BaYFe4O7 (P21) by r2SCAN+U => atomic volume 13.9 Å³/atom
Mg7Ga5Sn (Imm2) by r2SCAN meta-GGA => atomic volume 20.5 Å³/atom
BaNi3 (R-3m) by r2SCAN meta-GGA => atomic volume 19.2 Å³/atom
CuAu2Sn4 (C2/m) by r2SCAN meta-GGA => atomic volume 22.5 Å³/atom
Pd2Te3Se (C2/m) by r2SCAN+rVV10 => atomic volume 25.4 Å³/atom
Y2Sc3Sb2 (C2/m) by r2SCAN+rVV10 => atomic volume 26.0 Å³/atom
YTaRh2Sb2 (Pmn2_1) by r2SCAN meta-GGA => atomic volume 21.2 Å³/atom
NaVF3 (Pnma) by r2SCAN+U => atomic volume 12.2 Å³/atom
TaAgAl (P2_1/m) by r2SCAN meta-GGA => atomic volume 16.7 Å³/atom
Zr3Ru4Sb (R-3m) by r2SCAN meta-GGA => atomic volume 17.1 Å³/atom
LaSe2F (Cm) by r2SCAN meta-GGA => atomic volume 23.0 Å³/atom
LiAgCuBr4 (Imma) by r2SCAN+U+rVV10 => atomic volume 23.1 Å³/atom
HfZrCSe (P-3m1) by r2SCAN meta-GGA => atomic volume 16.2 Å³/atom
Ba2Pd4PtBi3 (P-4m2) by r2SCAN+rVV10 => atomic volume 24.6 Å³/atom
Lu3Ni5O12 (Ia-3d) by r2SCAN+U => atomic volume 11.0 Å³/atom
C4H8Cd3N6O10S2 (P21/c) by r2SCAN+rVV10 => atomic volume 11.4 Å³/atom; vs experimental value: volume 11.54 Å³/atom (296 K, diffraction)